Simulation summary

We ran HSE06@PBE on SnSiO4 (P2) (at 4.5 GPa) and found that its calculated E_g is 3.99 eV.
When Al2GaAs3 (No. 8) (ordered Cm structure with 39% unlike-atom pairs) is calculated with DFT (LDA), the calculated E_g is 1.21 eV.
We ran HSE06@PBE on chalcopyrite ZnSiAs2 (No. 122) (-1% (100) biaxial strain) and found that its calculated E_g is 1.66 eV. When unstrained ZnSiAs2 (I-42d) is measured, the band gap is 1.74 eV.
When La2Pd2Cd (P4/mbm) is calculated with DFT-PBEsol, the calculated E_g is 0.00 eV.
We ran HSE06@PBE on NaNbS2 (P63/mmc) and found that its calculated E_g is 0.99 eV.
We ran HSE06@PBE on TaBiSr2O6 (No. 25) and found that its calculated E_g is 2.77 eV.
We ran HSE06@PBE on Ge4SSeTe2 (No. 6) and found that its calculated E_g is 0.64 eV.
When PtHfSe3Te (No. 156) (+1% (0001) biaxial strain) is calculated with PBE+D3(BJ), the calculated E_g is 0.00 eV.
We ran DFT-HSE06 on YPtSb (F-43m) and found that its calculated E_g is 0.92 eV. In the lab, it shows a band gap of 0.16 eV (high-temperature resistivity).
When NbMo3S6Se2 (Pm) is calculated with r2SCAN+D3(BJ), the calculated E_g is 0.00 eV.
We ran GLLB-SC on Zn4SSeTe2 (No. 111) and found that its calculated E_g is 1.76 eV.
When Al3Sc2Y2N7 (No. 166) (+2.4% (0001) biaxial strain) is calculated with DFT (LDA), the calculated E_g is 0.29 eV.
We ran GW (G0W0 from PBE) on tetragonal TiPbO3 (No. 99) and found that its calculated E_g is 3.55 eV.
When a nanosheet of GaInSSe (in-plane strain: -0.5%, biaxial) is calculated with PBE0@PBE, the calculated E_g is 3.23 eV.
When ZnPb2I6 (No. 156) is calculated with HSE06@PBE, the calculated E_g is 2.02 eV.
We ran rSCAN on MnTiPSb (P3m1) (at 2 GPa) and found that its calculated E_g is 0.00 eV.
When SnS2 (No. 137) is calculated with B3LYP, the calculated E_g is 2.26 eV. Experimentally, SnS2 (P-3m1) has a band gap of 2.2 eV (298 K, direct).
We ran DFT-HSE06 on Sn2SSe (Pmn21) (+1.5% biaxial strain in the (010) plane) and found that its calculated E_g is 1.24 eV.
We ran DFT-HSE06 on HfSiC2 (No. 156) and found that its calculated E_g is 1.30 eV.
We ran WC on a nanosheet of SnO and found that its calculated E_g is 2.97 eV.
When ScYN2 (No. 141) is calculated with DFT-HSE06, the calculated E_g is 0.97 eV.
We ran DFT-PBE on MoW3Se4Te4 (No. 156) ((0001)-plane biaxial strain: -3%, cell clamped out of plane) and found that its calculated E_g is 0.45 eV.
We ran RPBE on Sb (No. 64) and found that its calculated E_g is 0.00 eV. When Sb (amorphous) is measured, the band gap is 0.1 eV.
We ran DFT-PBE on Ba3Ti2PbO9 (Amm2) and found that its calculated E_g is 1.22 eV.